compound	space group	case	theory	remark	ionization energy [eV]	experiment
ScAlN2	P4/mmm	(110) surface, 8.6 Å film	r2SCAN meta-GGA	-	3.73	-
titanium dioxide(B)	-	(001) facet, 18.8 Å thin film	GGA-PBEsol	-	6.95	TiO2 (P42/mnm): ionisation energy = 7.36 eV (single crystal, (001) face, photoelectron spectroscopy)
rock-salt NaF	Fm-3m	(001) surface, 7.0 Å film	GGA-PBEsol	-	6.72	-
TiPdSi2 (010)	Pmc21, no. 26	4.8 Å thin film	r2SCAN meta-GGA	-	4.75	-
MnBi2Se2Te2	R-3m, no. 166	isolated sheet, layer number N = 1	DFT-LDA	-	4.85	-
silicon phosphide	C2/m, no. 12	isolated sheet, layer number N = 1	HSE06@PBE	-	6.18	-
SnGeC2	-	sheet	PBE+D3(BJ)	-	4.66	-
ordered In0.5Ga0.5As0.5Sb0.5 (11-20)	R3m, no. 160	4.4 Å thin film	GGA-PBE	-	4.98	-
ordered Sb2S1.5Te1.5	-	isolated sheet	GGA-PBE	doubtful	5.02	-
K4ZnPAs (11-20)	R3m, no. 160	11.3 Å thin film	PW91	-	2.31	-
YAgSe2 (11-20)	P3m1, no. 156	4.1 Å thin film	DFT-LDA	-	5.60	-
chromium(II) fluoride (001)	P21/c, no. 14	11.8 Å thin film	HSE06 hybrid DFT	-	4.89	-
K3Cl2Br (001)	Immm, no. 71	6.9 Å thin film	GGA-PBE	-	5.44	-
1T-HfSe2	P-3m1	sheet, 1 layer	PBE+D3(BJ)	-	5.47	-
ordered Ga0.5Al0.5P0.5Sb0.5 (11-20)	R3m, no. 160	4.1 Å thin film	HSE06@PBE	-	5.73	-
In4N3Cl3	Cm	(010) surface, 7.6 Å film	GGA-PBEsol	-	5.52	-